When thortveitite (scandium disilicate) [#12] is calculated with rigid-ion Morse (force field), the volume per atom is 11.7 Å³ per atom. Measurements on it find a volume of 11.47 Å³/atom (diffraction).